cubic ZrTc [Pm-3m, no. 221]
functional: r²SCAN
mean atomic volume: 17.6 Å3/atom

cubic germanium telluride [Fm-3m, no. 225]
functional: HSE06
calculated bandgap: 0.54 eV
expt.: GeTe (R3m): optical gap 0.8 eV (crystalline, approximate absorption edge, probably Burstein-shifted above the true gap)

cubic MnRuIrSi [F-43m, no. 216], (110) surface plane
functional: r²SCAN
non-dissociative CH4 adsorption energy with the r2SCAN functional: -0.08 eV

orthorhombic Al4O2(BO4)(BO3) [Cmc2_1, no. 36]
functional: r²SCAN+rVV10
mean atomic volume: 10.0 Å3/atom
expt.: Al4O2(BO4)(BO3) (C2/m): volume 10.30 Å³/atom (293 K, diffraction)

orthorhombic NaOH·H2O [Pbca, no. 61]
functional: r²SCAN+rVV10
density ρ: 1.89 g/cc
energy relative to competing phases: -13 meV atom⁻¹
cohesive energy (E_coh): 3.60 eV/atom
expt.: density 1710 kg/m³, or 1.71 g/cm³

Hf10Ta2Be4HgSi8Te4 [C2/m]
functional: r²SCAN+rVV10
bulk modulus B: 52 GPa

monoclinic K3Sr16Sm5As2S22 [C2/m, no. 12]
functional: HSE06
remark: 4f levels left out
calculated bandgap: 1.93 eV

tetragonal ZrTc4Ge2 [P4_2/mnm, no. 136]
functional: r²SCAN
mean atomic volume: 15.8 Å3/atom

triclinic NiGa16TiSn6O40 [P1, no. 1], (101) surface plane, no spin
functional: r²SCAN
surface formation energy: 1.03 J/m2

orthorhombic KGdF4
functional: HSE06
calculated direct gap Eg^dir: 9.50 eV

rhombohedral LiAg2GaAl2O6 [R-3m, no. 166], (01-18) surface plane
functional: r²SCAN
E_vac − E_VBM: 5.28 eV

NaNi2Si2 [I4/mmm], (104) surface, no spin
functional: r²SCAN
surface formation energy: 1.09 J/m2

Mo4AgB4Sb [P2221]
functional: r²SCAN
E_f: -0.35 eV/atom

orthorhombic CsCu2TaS4 [Ama2, no. 40]
functional: r²SCAN+rVV10
shear modulus: 11 GPa
Young's modulus E: 30 GPa

hexagonal Li2MnN [P6/mmm, no. 191]
functional: r²SCAN
density ρ: 3.06 g/cc
energy relative to competing phases: 0 meV atom⁻¹
cohesive energy (E_coh): 3.30 eV/atom
DOS at the Fermi level: 0.14 per eV per atom

tetragonal K6Li4Ba5Mg5H30 [I-4, no. 82]
functional: r²SCAN
E_f: -0.43 eV/atom